{"compound": "ScZr2As", "space_group": "Cmcm", "method": "r²SCAN+D3(BJ)", "density of states within about 0.2 eV of the Fermi level [states/eV per atom]": 0.906}
{"compound": "LiPbTeF", "space_group": "P4/nmm", "method": "SevenNet-l3i5 (machine-learned potential)", "remark": "without LO-TO splitting", "highest zone-center phonon frequency [cm⁻¹]": 316}
{"compound": "ordered In0.25Al0.75As0.5P0.5", "space_group": "Pm", "system": "lattice parameters set to GaAl3As2P2 values", "method": "r2SCAN", "mean distance to the nearest neighbour [Å]": 2.365, "mean distance from the In site to its 4 nearest neighbours [Å]": 2.514}
{"compound": "BaCuPSe4", "space_group": "I-4", "system": "on the lattice of BaCuPS4", "method": "r²SCAN0", "computed band gap [eV]": 2.99}
{"compound": "C6H2B2Cl2O4", "space_group": "P-1", "system": "under 4 GPa", "method": "LDA", "mean electron effective mass [electron masses]": 1.15}
{"compound": "MnCo2Ni", "space_group": "I-4m2", "method": "r2SCAN", "net magnetic moment [μB per atom]": 1.96}
{"compound": "NaCaHfNbO6", "space_group": "F-43m", "method": "PBEsol", "mean electron effective mass [electron masses]": 0.48}
{"compound": "C3H3N7O3", "space_group": "P-1", "system": "+1.6% biaxial strain in the (100) plane", "method": "HSE06+D3", "computed smallest direct gap [eV]": 4.476, "hole mass (harmonic mean over directions) [m_e]": 4.639, "energy relative to the unstrained cell [meV/atom]": -0.117, "mean in-plane stress, positive in tension [GPa]": 0.338}
{"compound": "C12H4Cl4S4", "space_group": "P21/c", "method": "r²SCAN+D3(BJ)-ATM", "computed smallest direct gap [eV]": 2.321}
{"compound": "double perovskite Ba2ZnWO6", "method": "PBEsol", "Poisson's ratio (Hill average)": 0.309, "longitudinal speed of sound in a polycrystal [km/s]": 5.398, "transverse speed of sound in a polycrystal [km/s]": 2.837, "elastic Debye temperature [K]": 399.3}
{"compound": "NaSnH", "space_group": "P21/m", "method": "r2SCAN", "remark": "doubtful: the gap is so narrow that the bands may be crossed or inverted", "computed band gap [eV]": 0.13}
{"compound": "Mg2ScN", "space_group": "R-3m", "method": "HSE06", "computed band gap [eV]": 0.00}
{"compound": "MnFe7", "space_group": "Im-3m", "method": "PBEsol", "bulk modulus [GPa]": 240}
{"compound": "HfTiCu", "space_group": "Cmmm", "method": "r2SCAN", "formation energy [eV per atom]": -0.11}
{"compound": "Ni3In", "space_group": "I4/mmm", "method": "r²SCAN+SOC", "density of states within about 0.2 eV of the Fermi level [states/eV per atom]": 1.325}
{"compound": "hematite (Fe2O3)", "system": "under 5 GPa", "method": "optB88-vdW+SOC", "remark": "doubtful: the result may owe much to the strain of another method's geometry", "density of states within about 0.2 eV of the Fermi level [states/eV per atom]": 0.806, "largest spin moment on one atom [μB]": 0.927, "largest orbital moment on one atom, in size [μB]": 0.041, "measured": "Fe2O3 (R-3c) at ambient pressure: ordered moment 4.22 μB (for Fe)"}
{"compound": "Y3RhAgPdGa3", "space_group": "P-6", "method": "r2SCAN", "density of states within about 0.2 eV of the Fermi level [states/eV per atom]": 0.764}
{"compound": "ordered K0.5Li0.5Sn2Cl5", "space_group": "I422", "system": "under 1.5 GPa", "method": "revTPSS", "computed smallest direct gap [eV]": 2.929}
{"compound": "Y6Rh2Al5SnGe4", "space_group": "Amm2", "method": "r2SCAN", "volume [Å³ per atom]": 20.0}
{"compound": "TiCu2Al", "space_group": "Pm-3m", "method": "BEEF-vdW", "remark": "doubtful: it includes the strain energy of another functional's geometry", "energy relative to the Fm-3m order [meV/atom]": 101.1}
{"compound": "FeCuSi", "space_group": "Cmcm", "method": "SevenNet-l3i5 (machine-learned potential)", "formation energy [eV per atom]": -0.05}
{"compound": "Ni8AgAu", "space_group": "P2/m", "method": "EAM (force field)", "bulk modulus [GPa]": 129}
{"compound": "Ir7Cd", "space_group": "Fm-3m", "method": "PBEsol", "formation energy [eV per atom]": 0.14}
{"compound": "MgCuO2", "space_group": "I4mm", "method": "r²SCAN+D3(BJ)", "remark": "doubtful", "lowest optical phonon at the zone centre (negative if imaginary) [cm⁻¹]": 50.68}
{"compound": "ordered Sc0.5In0.5N", "space_group": "P3m1", "system": "uniaxial strain ∥ [0001]: -2.4%", "method": "r2SCAN", "lattice constant a [Å]": 3.622, "lattice constant c [Å]": 15.56, "density [g/cm³]": 5.292, "mean distance to the nearest neighbour [Å]": 2.123, "shortest distance from N to its first shell of neighbours [Å]": 2.077, "longest distance from N to its first shell of neighbours [Å]": 2.237}
{"compound": "Ti2Sn3S5Se5", "space_group": "Cm", "system": "+4.5% isotropic strain within the (001) plane", "method": "rev-vdW-DF2", "energy relative to the unstrained cell [meV/atom]": 32.49, "mean in-plane stress, positive in tension [GPa]": 4.678}
{"compound": "CaGe2P2", "space_group": "R-3m", "system": "lattice parameters set to SrGe2P2 values", "method": "rev-vdW-DF2", "mean distance to the nearest neighbour [Å]": 2.631, "mean distance from the Ca site to its 6 nearest neighbours [Å]": 2.942}
{"compound": "Co4AuGa5", "space_group": "P4/mmm", "method": "PBEsol", "formation energy [eV per atom]": -0.27}
{"compound": "Pb2CdSnTe4", "space_group": "R3m", "system": "uniaxial strain ∥ [0001]: -0.5%", "method": "HSE06", "uniaxial stress, positive in tension [GPa]": -0.212}
{"compound": "CdBe7S5Se3", "space_group": "P3m1", "method": "PBEsol", "volume [Å³ per atom]": 16.4}
{"compound": "ordered MgS0.625Se0.25Te0.125", "space_group": "P3m1", "method": "r2SCAN", "hole mass (harmonic mean over directions) [m_e]": 0.478}
{"compound": "AuCoO2", "space_group": "P63/mmc", "method": "HISS+SOC", "computed smallest direct gap [eV]": 2.587}